ReVS3Te (P3m1); rVV10; net magnetic moment: 0.1 μB per atom
trigonal WVS2Te2 (No. 156), on the lattice of NbWS2Te2; r²SCAN+rVV10; net magnetic moment: 0.2 μB per atom
rhombohedral Ni4CaO8 (No. 166), +1.5% biaxial strain in the (0001) plane; DFT (LDA); net magnetic moment: 0.1 μB per atom
Zr2VSi2Ge (Cmmm); r²SCAN+rVV10; net magnetic moment: 0.2 μB per atom
rhombohedral SnCoCl6 (No. 148); SCAN+rVV10; net magnetic moment: 0.4 μB per atom
hexagonal CuGdO2 (No. 194), -2% biaxial strain in the (0001) plane; DFT-HSE06; net magnetic moment: 1.8 μB per atom
rhombohedral Ni3Co (No. 166), +2.4% biaxial strain in the (0001) plane; DFT (LDA); net magnetic moment: 0.9 μB per atom [expt.: unstrained Ni3Co (alloy, Fm-3m): saturation moment per atom = 0.9625 μB (magnetic induction)]
tetragonal Au2VZr5 (No. 115); WC (remark: not the ground state); net magnetic moment: 0.1 μB per atom
tetragonal AuNi2Pt3 (No. 123), at 10 GPa; DFT-PBEsol; net magnetic moment: 0.3 μB per atom
cubic ordered Ni2Sn0.5Si0.5O4 (No. 216), at 2 GPa; TM; net magnetic moment: 0.6 μB per atom
ThCr2Si2-type Ir2GdSi2, -2% biaxial strain in the (001) plane; DFT-HSE06; net magnetic moment: 0.0 μB per atom
cubic GaRu2Cr (No. 225); r²SCAN+SOC; net magnetic moment: 0.3 μB per atom
monoclinic MnAgO2 (No. 12); DFT-r2SCAN (remark: not the ground state); net magnetic moment: 1.0 μB per atom
wolframite-type nickel molybdate, -2% biaxial strain in the (010) plane; DFT-HSE06 (remark: not the ground state); net magnetic moment: 0.3 μB per atom
SrCu2F6 (P-31m); r²SCAN+rVV10; net magnetic moment: 0.2 μB per atom
SrFe2S4 (I4/m), on the lattice of BaFe2S4; DFT-r2SCAN; net magnetic moment: 0.0 μB per atom
orthorhombic WIr3O8 (No. 71); TM; net magnetic moment: 0.0 μB per atom
tetragonal FeCuI4 (No. 82); DFT-PBEsol (remark: not the ground state); net magnetic moment: 0.8 μB per atom
MgV2Te4 (C2/m); DFT-r2SCAN; net magnetic moment: 0.6 μB per atom
orthorhombic Ir3Ru3Cr2 (No. 69); DFT-PBEsol; net magnetic moment: 0.2 μB per atom
rhombohedral CoTlF6 (No. 148); PBEsol+SOC; net magnetic moment: 0.5 μB per atom
tetragonal TaCrSr2O6 (No. 87); Hartree-Fock (remark: not the ground state); net magnetic moment: 0.3 μB per atom
rhombohedral AlCoIrTa (No. 160), -1% biaxial strain in the (110) plane; DFT-PBEsol; net magnetic moment: 0.0 μB per atom
tetragonal Al2FeMn (No. 123), +1% biaxial strain in the (100) plane; DFT-PBEsol; net magnetic moment: 0.6 μB per atom [expt.: unstrained Al2FeMn (alloy, Pm-3m): saturation moment per atom = 0.44 μB (2 K, SQUID)]